According to hybrid DFT (HSE06), RbLiSe in P4/nmm has a lattice constant a of 4.607 Å, a lattice constant c of 7.524 Å, a density of 3.564 g/cm³, a mean distance to the nearest neighbour of 2.922 Å and a mean distance from Se to its 4 nearest neighbours of 2.670 Å.

According to DFT (r2SCAN), NiPtPd8Bi2 in C2/m, monoclinic (at 1.5 gigapascals) has a lattice constant a of 9.315 Å, a lattice constant b of 8.525 Å, a lattice constant c of 4.898 Å, a density of 13.23 g/cm³, a mean distance to the nearest neighbour of 2.777 Å and a shortest distance from Ni to its first shell of neighbours of 2.770 Å.

According to DFT (r2SCAN), GaAlN2 in P4/mmm (at 12 GPa) has a lattice constant a of 2.884 Å, a lattice constant c of 4.082 Å, a density of 6.100 g/cm³, a mean distance to the nearest neighbour of 2.039 Å, a shortest distance from N to its first shell of neighbours of 2.039 Å and a longest distance from N to its first shell of neighbours of 2.041 Å.

At the hybrid DFT (HSE06) level, InBiTa2O8 in P-1, triclinic (+0.8% (001) biaxial strain) shows a lattice constant a of 5.404 Å, a lattice constant b of 7.664 Å, a lattice constant c of 7.596 Å, a density of 8.760 g/cm³, a mean distance to the nearest neighbour of 1.983 Å and a shortest distance from Bi to its first shell of neighbours of 2.207 Å.

According to DFT (r2SCAN), Y2O2Se in P-3m1, trigonal (uniaxial strain ∥ [11-20]: -2%) has a lattice constant a of 3.832 Å, a lattice constant c of 6.838 Å, a density of 5.588 g/cm³, a mean distance to the nearest neighbour of 2.402 Å, a shortest distance from Y to its first shell of neighbours of 2.265 Å and a longest distance from Y to its first shell of neighbours of 2.287 Å.

At the DFT (r2SCAN) level, CdZnS2 in R3m, rhombohedral (uniaxial strain ∥ [0001]: -2.4%) shows a lattice constant a of 3.998 Å, a lattice constant c of 19.24 Å, a density of 4.525 g/cm³, a mean distance to the nearest neighbour of 2.375 Å, a shortest distance from Zn to its first shell of neighbours of 2.304 Å and a longest distance from Zn to its first shell of neighbours of 2.398 Å.

At the DFT (r2SCAN) level, zircon-type LuVO4 (uniaxial strain ∥ [001]: +1.2%) shows a lattice constant a of 6.992 Å, a lattice constant c of 6.290 Å, a density of 6.262 g/cm³, a mean distance to the nearest neighbour of 1.796 Å, a shortest distance from O to its first shell of neighbours of 1.708 Å and a longest distance from O to its first shell of neighbours of 1.708 Å. As measured, LuVO4 (zircon-type, I41/amd) has a = 7.024, c = 6.229 Å (single crystal, 296 K, single-crystal X-ray diffraction). As measured, unstrained LuVO4 (zircon type, I41/amd) has a density of 6.23 g/cm³.

According to r2SCAN+rVV10, Pb2ZnO2I2 in C2/m, monoclinic has a lattice constant a of 11.80 Å, a lattice constant b of 4.025 Å, a lattice constant c of 8.262 Å, a density of 7.608 g/cm³, a mean distance to the nearest neighbour of 2.359 Å and a β of the conventional cell of 121.6 °.

According to DFT-PBEsol, GdCuO2 in P6_3/mmc, hexagonal (-1% (0001) biaxial strain) has a lattice constant a of 3.554 Å, a lattice constant c of 11.33 Å, a density of 6.775 g/cm³, a mean distance to the nearest neighbour of 1.921 Å, a shortest distance from O to its first shell of neighbours of 1.796 Å and a longest distance from O to its first shell of neighbours of 1.796 Å.

At the DFT (r2SCAN) level, CaSnTe2 in P4/mmm, tetragonal (-3% (001) biaxial strain) shows a lattice constant a of 4.383 Å, a lattice constant c of 6.424 Å, a density of 5.569 g/cm³, a mean distance to the nearest neighbour of 3.100 Å, a shortest distance from Ca to its first shell of neighbours of 3.100 Å and a longest distance from Ca to its first shell of neighbours of 3.212 Å.

At the DFT-PBEsol level, MgYAl4 in Immm shows a lattice constant a of 4.475 Å, a lattice constant b of 6.448 Å, a lattice constant c of 8.096 Å, a density of 3.144 g/cm³ and a mean distance to the nearest neighbour of 2.777 Å. Measurements on MgYAl4 (MgZn2 type, P63/mmc) find a density of 3.48 g/cm³ (X-ray density, X-ray diffraction).

According to HSE06+D3, orthorhombic Sb2Se3 in Pnma has a lattice constant a of 12.06 Å, a lattice constant b of 3.962 Å, a lattice constant c of 11.55 Å, a density of 5.782 g/cm³, a mean distance to the nearest neighbour of 2.623 Å and a shortest distance from Se to its first shell of neighbours of 2.582 Å. Experimentally, it has a = 11.781, b = 3.977, c = 11.631 Å (powder X-ray diffraction, on the paper's own axes) and a density of 5.81 g/cm³ (300 K).

According to DFT (r2SCAN), SrIn2I4 in C2/m (at 2 GPa) has a lattice constant a of 14.65 Å, a lattice constant b of 4.674 Å, a lattice constant c of 10.05 Å, a density of 5.049 g/cm³, a mean distance to the nearest neighbour of 3.176 Å and a shortest distance from In to its first shell of neighbours of 3.103 Å.

At the DFT (r2SCAN) level, CdPb2S3 in Immm (-0.8% biaxial strain in the (001) plane) shows a lattice constant a of 4.023 Å, a lattice constant b of 5.847 Å, a lattice constant c of 12.39 Å, a density of 7.097 g/cm³, a mean distance to the nearest neighbour of 2.800 Å and a shortest distance from S to its first shell of neighbours of 2.721 Å.

According to DFT (r2SCAN), BeMg3Te4 in Cm (-1% uniaxial strain along [010]) has a lattice constant a of 14.73 Å, a lattice constant b of 4.346 Å, a lattice constant c of 7.750 Å, a density of 4.015 g/cm³, a mean distance to the nearest neighbour of 2.625 Å and a shortest distance from Mg to its first shell of neighbours of 2.745 Å.

At the DFT (r2SCAN) level, Co4Ni4AsP3 in I4mm, tetragonal (at 5 gigapascals) shows a lattice constant a of 4.876 Å, a lattice constant c of 11.11 Å, a density of 8.026 g/cm³, a mean distance to the nearest neighbour of 2.161 Å, a shortest distance from As to its first shell of neighbours of 2.197 Å and a longest distance from As to its first shell of neighbours of 2.516 Å.

According to DFT (r2SCAN), La4Ru4Si3Ge in I4mm, tetragonal (at 0.5 gigapascals) has a lattice constant a of 6.029 Å, a lattice constant c of 14.26 Å, a density of 7.154 g/cm³, a mean distance to the nearest neighbour of 2.650 Å, a shortest distance from La to its first shell of neighbours of 3.073 Å and a longest distance from La to its first shell of neighbours of 3.728 Å.

According to hybrid DFT (HSE06), InGa4N5 in R3m, rhombohedral has a lattice constant a of 3.245 Å, a lattice constant c of 39.99 Å, a density of 6.334 g/cm³ and a mean distance to the nearest neighbour of 1.956 Å.

At the DFT (r2SCAN) level, B20 PtAl in P213 (+1.6% biaxial strain in the (111) plane) shows a lattice constant a of 4.907 Å, a density of 12.49 g/cm³, a mean distance to the nearest neighbour of 2.603 Å, a shortest distance from Al to its first shell of neighbours of 2.597 Å, a longest distance from Al to its first shell of neighbours of 2.659 Å and a strain normal to the (111) plane of -1.470 %. When unstrained PtAl (FeSi type (B20), P213) is measured, a = 4.864 Å. When unstrained PtAl (P213) is measured, the density is 12.8 g/cm³ (X-ray).

At the DFT (r2SCAN) level, InAl3N4 in P3m1 (+2.4% biaxial strain in the (0001) plane) shows a lattice constant a of 3.280 Å, a lattice constant c of 10.32 Å, a density of 4.348 g/cm³, a mean distance to the nearest neighbour of 1.918 Å, a shortest distance from In to its first shell of neighbours of 2.080 Å and a longest distance from In to its first shell of neighbours of 2.207 Å.

At the hybrid DFT (HSE06) level, Cu2NiSiO4 in P2/m, monoclinic (uniaxial strain ∥ [001]: +1.6%) shows a lattice constant a of 5.109 Å, a lattice constant b of 2.811 Å, a lattice constant c of 6.003 Å, a density of 5.700 g/cm³, a mean distance to the nearest neighbour of 1.837 Å and a shortest distance from Cu to its first shell of neighbours of 1.861 Å.

At the DFT (r2SCAN) level, InAl2GaAs2Sb2 in Pm, monoclinic (+0.75% (010) biaxial strain) shows a lattice constant a of 7.033 Å, a lattice constant b of 4.239 Å, a lattice constant c of 7.401 Å, a density of 4.755 g/cm³, a mean distance to the nearest neighbour of 2.546 Å and a shortest distance from As to its first shell of neighbours of 2.447 Å.

At the r2SCAN+D3(BJ) level, ZrMoS4 in Pmmn, orthorhombic (uniaxial strain ∥ [100]: +3.6%) shows a lattice constant a of 3.459 Å, a lattice constant b of 11.98 Å, a lattice constant c of 5.837 Å, a density of 4.330 g/cm³, a mean distance to the nearest neighbour of 2.455 Å and a shortest distance from Mo to its first shell of neighbours of 2.433 Å.

According to DFT (r2SCAN), Mg2Zn3Te5 in I-4m2 (+0.75% uniaxial strain along [110]) has a lattice constant a of 4.418 Å, a lattice constant c of 31.42 Å, a density of 4.779 g/cm³, a mean distance to the nearest neighbour of 2.690 Å, a shortest distance from Zn to its first shell of neighbours of 2.665 Å and a longest distance from Zn to its first shell of neighbours of 2.668 Å.

According to DFT (r2SCAN), C16 Zr2Ni in I4/mcm has a lattice constant a of 6.473 Å, a lattice constant c of 5.239 Å, a density of 7.296 g/cm³, a mean distance to the nearest neighbour of 2.707 Å, a shortest distance from Zr to its first shell of neighbours of 2.751 Å and a longest distance from Zr to its first shell of neighbours of 3.422 Å. In experiments on it, a = 6.425, c = 5.299 Å (tetragonal, X-ray diffraction) and the density is 7.234 g/cm³ (single crystal, 293 K).

According to HSE06+D3, ZrMo2O8 in P-3m1 has a lattice constant a of 5.864 Å, a density of 3.777 g/cm³, a mean distance to the nearest neighbour of 1.771 Å and a mean distance from Mo to its 4 nearest neighbours of 1.754 Å. When ZrMo2O8 (phase not stated) is measured, the density is 3.9 g/cm³.

According to DFT-PBEsol, MgSc3Ru2 in P4/mmm, tetragonal has a lattice constant a of 3.207 Å, a lattice constant c of 10.74 Å, a density of 5.429 g/cm³ and a mean distance to the nearest neighbour of 2.788 Å.

According to DFT (r2SCAN), MgAu2Al in P63/mmc has a lattice constant a of 4.366 Å, a lattice constant c of 8.652 Å, a density of 10.35 g/cm³ and a mean distance to the nearest neighbour of 2.695 Å.

According to DFT (r2SCAN), ScNi4Al in Cmmm has a lattice constant a of 4.803 Å, a lattice constant b of 8.165 Å, a lattice constant c of 3.977 Å, a density of 6.532 g/cm³, a mean distance to the nearest neighbour of 2.437 Å and a mean distance from Al to its 8 nearest neighbours of 2.397 Å.

According to DFT (r2SCAN), Y2ScInN4 in Cmmm, orthorhombic (uniaxial strain ∥ [010]: -3%) has a lattice constant a of 6.771 Å, a lattice constant b of 9.243 Å, a lattice constant c of 3.398 Å, a density of 6.147 g/cm³, a mean distance to the nearest neighbour of 2.298 Å and a shortest distance from In to its first shell of neighbours of 2.364 Å.

At the r2SCAN+D3(BJ) level, pyrophyllite dehydroxylate (Al2Si4O11) (+1.5% (001) biaxial strain) shows a lattice constant a of 5.258 Å, a lattice constant b of 5.264 Å, a lattice constant c of 9.349 Å, a density of 2.542 g/cm³, a mean distance to the nearest neighbour of 1.636 Å and a shortest distance from O to its first shell of neighbours of 1.617 Å. As measured, Al2Si4O11 (P-1) has a = 5.191 Å (powder X-ray diffraction, on the paper's own axes).

At the DFT (r2SCAN) level, Ba2ZnF6 in P-3m1 shows a lattice constant a of 5.789 Å, a lattice constant c of 4.496 Å, a density of 5.779 g/cm³ and a mean distance to the nearest neighbour of 2.189 Å.